Crystal, Space group, Case, Method, Remark, Atomic volume [Å3/atom], measured
BaAgSeF, No. 129, under uniaxial strain of +2% in the [100] direction, r2SCAN, -, 22.6, -
Y5C, No. 166, -, r2SCAN+D3(BJ), -, 27.9, -
ScGeTe3, No. 162, -, LDA, -, 29.2, -
ZrTiPd, No. 129, -, EAM (force field), doubtful: it relaxed to a cell whose proportions differ from the given one's by over 8%, 19.0, -
Zn7Rh, No. 225, -, MS2, -, 13.5, -
MgGa2Se3Te, P1, -0.75% uniaxial strain along [010], SevenNet-0+D3(BJ) (machine-learned potential), -, 26.0, -
LiYOS, P4/nmm, -, AM05, -, 15.4, -
Mg6PtIn2, No. 189, -, SCAN, -, 20.8, -
YAgS2, No. 10, -, AM05, -, 22.5, -
LaWN3, No. 63, -, LDA, -, 14.7, -
alpha-KrF2, I4/mmm, -, HSE06+D3, -, 20.0, -
VMnIrNi, No. 47, under uniaxial strain of +2% in the [100] direction, PBEsol, doubtful, 12.1, -
ZnAgVO4, No. 82, -, r2SCAN, -, 15.1, -
ordered CdS0.75Se0.25, No. 139, under uniaxial strain of +2% in the [100] direction, r2SCAN, -, 21.2, -
TiCuAl2, No. 119, -, HSE06, -, 14.9, -
LiCdPTe4, No. 82, under uniaxial strain of -0.8% in the [110] direction, PET-OMat-S (machine-learned potential), -, 35.3, -
CaAlF6, No. 225, -, PBEsol, -, 16.4, -
SnGe8C3, No. 25, -, HSEsol, -, 17.6, -
BaMg2H6, No. 123, -, vdW-DF-C09, -, 13.9, -
V3MoSe2Te6, No. 156, -, rVV10, -, 25.1, -
Pb3ZnSTe2Se, Pm, -, PBEsol, -, 29.6, -
YNiB2, No. 38, -, PBEsol, -, 13.3, -
AlSbO4, I-4, -, r2SCAN+D4, -, 18.3, -
NbNiPd, No. 107, -, r2SCAN+rVV10, -, 14.4, -
Ti2Rh, I4/mmm, +1% biaxial strain in the (100) plane, HSE06, -, 15.3, -
Ba3Sc2ZrO9, P-3m1, -, HSE06, -, 14.6, -
TaSb4, No. 15, -, r2SCAN, -, 28.3, -
RbIrF6, R-3m, -, Hartree-Fock, -, 18.6, -
LuSi2NbO8, I-4, -, PBEsol, -, 9.7, -
MgYCu2Ga2, No. 164, -, r2SCAN, -, 17.4, -
Fe5Pt, No. 65, -, r2SCAN, -, 12.5, -
L12 VIr3, -, -, BLYP, -, 14.7, volume = 13.83 Å³/atom (diffraction)